Simulation summary

Calculations on MgMn4Se2Te3 (I-4m2) (spins ferromagnetic) with r2SCAN yield a largest local spin magnetic moment μ_spin of 4.486 μB.
With TASK, we obtain for MgNiO6Sn2 (R3) (spins ferromagnetic) a largest local spin magnetic moment μ_spin of 1.712 μB.
Calculations on AlCrHfRu (F-43m) (+0.8% biaxial strain in the (111) plane) with r2SCANh yield a largest local spin magnetic moment μ_spin of 3.414 μB.
Calculations on RbCrSe2 (C2/c) with r2SCANh yield a largest local spin magnetic moment μ_spin of 2.872 μB.
Calculations on Cu4MnS7Si2 (C2) with PBE0-1/3 yield a largest local spin magnetic moment μ_spin of 4.514 μB.
With HSEsol, we obtain for Sr2NiWO6 (I4/m) (+2% uniaxial strain along [001]) a largest local spin magnetic moment μ_spin of 1.729 μB. Experimentally, Sr2NiWO6 (I4/m) has an ordered moment of 1.9 μB (for Ni, give or take 0.2, at 1.5 K, by neutron diffraction, on a powder).
With HSE06, we obtain for Na2FeBr4 (Cmmm) (spins up-up-down) a largest local spin magnetic moment μ_spin of 3.639 μB.
With r2SCAN, we obtain for Pu2O2S (plutonium(III) oxysulfide) (P-3m1) (+2.4% uniaxial strain along [0001]) a largest local spin magnetic moment μ_spin of 4.953 μB, a strain energy Es of 4.285 meV atom⁻¹ and a uniaxial stress σ (positive in tension) of 3.389 GPa.
With HISS, we obtain for Cu2F8NiSr (P2/m) (remark: not the ground state) a largest local spin magnetic moment μ_spin of 1.823 μB.
With r2SCANh, we obtain for MnO6Sc2Ti (R3) a largest local spin magnetic moment μ_spin of 4.504 μB.
Calculations on PuF3 (plutonium(III) fluoride) (P63/mmc) (+2.4% uniaxial strain along [11-20]) with PBEsol yield a largest local spin magnetic moment μ_spin of 4.406 μB, a strain energy Es of 2.725 meV atom⁻¹ and a uniaxial stress σ (positive in tension) of 2.854 GPa.
Calculations on Sr2UMnO6 (Fm-3m) with EV93 yield a largest local spin magnetic moment μ_spin of 3.669 μB.
Calculations on ClEu2H3 (P-3m1) (+2.4% biaxial strain in the (0001) plane) with HSE06 yield a largest local spin magnetic moment μ_spin of 6.718 μB and an average of the two in-plane principal stresses (tension taken as positive) of 2.361 GPa.
Calculations on Mn5SeTe4 (I-4m2) (spins ferromagnetic) with r2SCAN yield a largest local spin magnetic moment μ_spin of 4.636 μB.
With PBEsol+SOC, we obtain for C12H11Cl3CoN6 (P-1) (at 2 GPa) a largest local spin magnetic moment μ_spin of 2.390 μB and a largest magnitude of the atomic orbital moment μL of 0.167 μB.
Calculations on MnNNi2Pt (P4/mmm) (spins parallel) with HSE06 yield a largest local spin magnetic moment μ_spin of 3.844 μB.